DFT results

PET-OMat-S (machine-learned potential) run on monoclinic AgCu2Pt in P2/c, superlattice with a 2 + 2 repeat finished: atomic volume = 14.5 A^3/atom
HSE06 run on Hf2IrPdSi2 in Pmc21, 1 + 1 superlattice finished: density of states within about 0.4 eV of the Fermi energy = 0.383 states/eV per atom
MACE-MPA-0 (machine-learned potential) run on tetragonal CaCoSn in P4/nmm finished: C44 = 19.60 GPa, highest phonon frequency at q = 0 for the cell used in the calculation = 208.8 cm⁻¹, Voigt-Reuss-Hill Poisson ratio ν_VRH = 0.263, longitudinal wave speed cL in a polycrystal = 3.819 km s⁻¹, transverse wave speed cT in a polycrystalline solid = 2.166 km s⁻¹, Debye temperature from elastic constants = 254.3 K
rev-vdW-DF2 run on Bi2Pb2S5, 2D form, bilayer, parallel stacking, S above subsurface S finished: ionization energy = 6.22 eV
EAM (force field) run on tetragonal CoMoTa in P-4m2, superlattice with a 2 + 2 repeat finished: G_Hill = 55.08 GPa, VRH Young's modulus = 150.4 GPa, Voigt-Reuss-Hill Poisson ratio ν_VRH = 0.365, longitudinal wave speed cL in a polycrystal = 4.639 km s⁻¹, transverse wave speed cT in a polycrystalline solid = 2.139 km s⁻¹, Debye temperature from elastic constants = 288.1 K
r2SCAN run on BaSrCd2Bi2H2 in P4mm, 1 + 1 superlattice finished: theoretical band gap Eg = 0.47 eV
TM run on Cs2SnGeCl2Br4 in Cm, 1 + 1 superlattice (remark: doubtful: it includes the strain energy of another functional's geometry) finished: heat of formation = -1.41 eV per atom
PET-MAD-S 1.6 (machine-learned potential) run on cubic AgCuGaSc in F-43m finished: Voigt-Reuss-Hill Poisson ratio ν_VRH = 0.354
HISS run on monoclinic Ir5Ta in C2/m finished: theoretical band gap Eg = 0.00 eV
vdW-DF2 run on Zr4CoIr in I422 (remark: doubtful: it includes the strain energy of another functional's geometry) finished: heat of formation = -0.44 eV per atom
r2SCAN+D4 run on Cd3MgSe2S2 in R3m, 2 + 2 superlattice finished: CBM effective mass = 0.15 mₑ
SevenNet-l3i5 (machine-learned potential) run on rhombohedral Hf3N in R-3c finished: C44 = 49.38 GPa, Voigt-Reuss-Hill Poisson ratio ν_VRH = 0.341, longitudinal wave speed cL in a polycrystal = 3.919 km s⁻¹, transverse wave speed cT in a polycrystalline solid = 1.925 km s⁻¹, Debye temperature from elastic constants = 248.2 K
B3LYP run on AgGaS2 in P-4m2 finished: theoretical band gap Eg = 2.11 eV [experimental value: AgGaS2 (chalcopyrite, I-42d): band gap = 2.64 eV]
PET-OMat-S (machine-learned potential) run on V4MnCrAl2 in Pmmm, 2 + 2 superlattice finished: heat of formation = -0.16 eV per atom
PBEsol+DMFT run on TiVMo2Se4Te4 in P3m1, 1 + 1 superlattice finished: largest persistent d-electron local moment in the paramagnet = 0.770 Bohr magnetons, instantaneous d-shell moment (maximum over sites) = 1.953 Bohr magnetons, mass enhancement factor = 1.551
PBEsol run on tetragonal AgBr4Cu2 in P-42m finished: atomic volume = 25.9 A^3/atom
OFR2 run on trigonal SSeTa2Te6Zr2 in P3m1, superlattice with a 1 + 1 repeat finished: density of states within about 0.4 eV of the Fermi energy = 0.444 states/eV per atom
HSE06 run on tetragonal Hf3Ir2Ru4Zr3 in P4/mmm, superlattice with a 1 + 1 repeat finished: heat of formation = -0.94 eV per atom
r2SCAN run on tetragonal S2Se2VZn2 in P-4, superlattice with a 2 + 2 repeat finished: theoretical band gap Eg = 0.00 eV
WC run on Sc2Se3, sheet finished: electron affinity = 4.90 eV
PBEsol run on Ba2CPNIBr in Cm, 1 + 1 superlattice finished: mh* (harmonic average over directions) = 1.881 mₑ, median energy of optical transitions = 5.996 eV
EAM (force field) run on A15 Mo3Pt in Pm-3n finished: atomic volume = 16.0 A^3/atom [experimental value: volume = 15.50 Å³/atom (diffraction)]
PET-MAD-S 1.6 (machine-learned potential) run on tetragonal SiTiZr in P4/nmm, superlattice with a 1 + 1 repeat finished: heat of formation = -0.48 eV per atom
HSE06 run on rhombohedral AuPd in R-3m, superlattice with a 4 + 4 repeat finished: theoretical band gap Eg = 0.00 eV